Simulation summary

[r²SCAN] tetragonal AgHf₂Ta (P4/mmm, no. 123): σ_abs/V for a small spherical nanoparticle in water at λ = 400–700 nm = 17 μm²/μm³, σ_abs/V for a small spherical nanoparticle in water at λ = 700–1350 nm = 4.2 μm²/μm³
[r²SCAN] MnPt2Zn (I4/mmm): average QTAIM atomic volume of Mn = 9.9 Å³, average QTAIM atomic volume of Pt = 18.7 Å³, average QTAIM atomic volume of Zn = 10.5 Å³
[r²SCAN+rVV10] Tl2CN2 (P-1): elastic modulus c11 = 60.7 GPa, elastic modulus c12 = 20.8 GPa, elastic modulus c13 = 14.3 GPa, elastic modulus c22 = 22.2 GPa, elastic modulus c23 = 6.5 GPa, elastic modulus c33 = 42.6 GPa
[HSE] rhombohedral O₁₂P₃Ti₂ (R3̄c, no. 167): computed energy gap for one spin direction = 4.70 eV
[r²SCAN] tetragonal ordered Hf₀.₅Ti₀.₅Mn (P4/mmm, no. 123): formation energy per atom = -0.03 eV/atom
[r²SCAN] orthorhombic C₂TeY₄ (Cmcm, no. 63): Vzz at the C nucleus = 0.47 ×10²¹ V/m², ηQ(C) = 0.09, Vzz at the Te nucleus = -13.4 ×10²¹ V/m², ηQ(Te) = 0.05
[r²SCAN] orthorhombic CuPtScY (Amm2, no. 38): plasma energy ħω_p = 3.79 eV, r.m.s. Fermi speed = 4.20 ×10⁵ m/s, product of resistivity and mean free path = 15.8 ×10⁻¹⁶ Ω m², plasma frequency along the direction where it is lowest = 3.10 eV, ħω_p (max) = 4.17 eV, figure of merit ρλ along the optimal transport axis = 13.2 ×10⁻¹⁶ Ω m²
[r²SCAN+rVV10] monoclinic CeRbSe₄Ti (P2₁/m, no. 11): Bader partial charge averaged over Rb sites = 0.83 e, Bader partial charge averaged over Ce sites = 1.83 e, Bader partial charge averaged over Ti sites = 1.65 e, Bader partial charge averaged over Se sites = -1.08 e
[r²SCAN+rVV10] CaInSb (I4/mmm): spectral position of the reflectivity minimum = 510 nm, reflectivity at the dip wavelength = 51 %
[r²SCAN+rVV10] triclinic C₆H₁₀CuN₈O₆ (P1̄, no. 2): net spin moment = 0.03 μB per atom
[r²SCAN] triclinic AlN₇O₂Si₅Sr (P1, no. 1): elastic modulus c11 = 298 GPa, elastic modulus c12 = 84.8 GPa, elastic modulus c13 = 61.1 GPa, elastic modulus c22 = 294 GPa, elastic modulus c23 = 131 GPa, elastic modulus c33 = 294 GPa
[HSE] monoclinic ClCu₃O₈Pb₃Sr₃ (Pm, no. 6): computed band-gap energy = 0.08 eV
[r²SCAN+U] rhombohedral Cs₂MoO₁₂U₃ (R3̄m, no. 166): saturation magnetisation μ_0M_s = 0.071 T
[r²SCAN] hexagonal zirconium dialuminide (P6₃/mmc, no. 194): zirconium 4d density of states at the Fermi energy per eV per zirconium atom = 0.59, aluminum 3p density of states at the Fermi energy per eV per aluminum atom = 0.038
[r²SCAN+rVV10] monoclinic GaLa₃Sb (P2₁/m, no. 11): plasma energy ħω_p = 1.91 eV, r.m.s. Fermi speed = 3.23 ×10⁵ m/s, product of resistivity and mean free path = 45.4 ×10⁻¹⁶ Ω m², plasma frequency along the direction where it is lowest = 1.32 eV, ħω_p (max) = 2.53 eV, figure of merit ρλ along the optimal transport axis = 26.0 ×10⁻¹⁶ Ω m²
[r²SCAN] tetragonal Al₂Hf₂Zr (P4/mbm, no. 127): Bader partial charge averaged over Hf sites = 0.76 e, Bader partial charge averaged over Zr sites = 0.83 e, Bader partial charge averaged over Al sites = -1.18 e
[r²SCAN] monoclinic B₂CuO₆Sr₂ (C2/m, no. 12): mean atomic volume = 11.9 Å³/atom [experiment: B2CuO6Sr2 (P21/c): volume 12.26 Å³/atom (diffraction)]
[r²SCAN with spin–orbit coupling] Al2Se3 (P21/c): valence-band spin splitting = 0.00 meV, valence-band spin-splitting coefficient α = 0.00 eV Å, magnitude of the conduction-band spin splitting = 0.00 meV, conduction-band spin-splitting coefficient α = 0.00 eV Å
[r²SCAN] tetragonal As₄Ca₂MnPd₃ (P4̄m2, no. 115): Vzz at the Ca nucleus = 0.99 ×10²¹ V/m², ηQ(Ca) = 0.04, unsigned quadrupole coupling constant (QCC) of Ca = 0.972 MHz, position of the highest-frequency peak in the calcium NQR spectrum = 0.208 MHz, Vzz at the Mn nucleus = 0.22 ×10²¹ V/m², ηQ(Mn) = 0.38
[HSE] rhombohedral C₆FeKN₃O₃ (R3̄, no. 148): computed lowest direct bandgap = 5.91 eV, computed band gap including spin-orbit coupling = 5.90 eV
[r²SCAN] tetragonal Ir₃La₂MgSn₄ (P4̄m2, no. 115): σ_abs/V for a small spherical nanoparticle in water at λ = 400–700 nm = 20 μm²/μm³, σ_abs/V for a small spherical nanoparticle in water at λ = 700–1350 nm = 7.8 μm²/μm³
[r²SCAN] cubic Cr₄IrRu (F4̄3m, no. 216), 99Ru Mössbauer spectrum: isomer shift (IS) at the Ru site relative to Ru metal = -0.14 mm/s, signed quadrupole coupling constant (QCC) of Ru = 0.00 mm/s
[GW (G0W0 from r²SCAN)] cubic HfO2 (Fm-3m): computed band-gap energy = 5.80 eV [experiment: HfO2 (amorphous): band gap 5.7 eV (electron energy loss spectroscopy)]
[r²SCAN+rVV10] triclinic I₃KP (P1̄, no. 2): Bader partial charge averaged over K sites = 0.83 e, Bader partial charge averaged over P sites = 0.19 e, Bader partial charge averaged over I sites = -0.34 e